compound	symmetry	expt.	method	calculated E<sub>gap</sub> [eV]
BaCeI<sub>4</sub>	C2/c	-	HSE06 hybrid DFT	0.83
K<sub>2</sub>LaPuS<sub>4</sub>	P2/m	-	HSE06 hybrid DFT	2.22
CuLa2Se5Sn	#36	-	r2SCAN+rVV10	0.00
Cs3KZn2Cl8	P-3m1	-	HSE06 hybrid DFT	6.16
Tl<sub>3</sub>Y<sub>3</sub>PaS<sub>8</sub>	R-3m	-	HSE06 hybrid DFT	1.93
LiAg4F7	P1	-	HSE06 hybrid DFT	1.75
Ba<sub>2</sub>B<sub>2</sub>O<sub>5</sub>	P2<sub>1</sub>/c	-	HSE06 hybrid DFT	5.74
MgV<sub>2</sub>O<sub>2</sub>(BO<sub>3</sub>)	Pbam	-	r2SCAN+U	0.33
CrSnIrO6	P42nm	-	HSE06 hybrid DFT	1.17
Mo2TeSeS2	P3m1	-	r2SCAN+rVV10	0.00
K<sub>3</sub>Sc<sub>2</sub>RhO<sub>6</sub>	C2/m	-	HSE06 hybrid DFT	3.94
Fr<sub>2</sub>NpCl<sub>6</sub>	P-3m1	-	HSE06 hybrid DFT	3.70
KScGe<sub>2</sub>Br<sub>8</sub>	P-1	-	HSE06 hybrid DFT	3.60
Ru<sub>2</sub>TiSi	P4/mmm	Ru2TiSi (Fm-3m): band gap 0.24 eV (polycrystal)	HSE06 hybrid DFT	0.00
K<sub>3</sub>U<sub>2</sub>HfS<sub>6</sub>	C2/m	-	HSE06 hybrid DFT	0.00
C13H11NO4	P-1	-	HSE06 hybrid DFT	2.94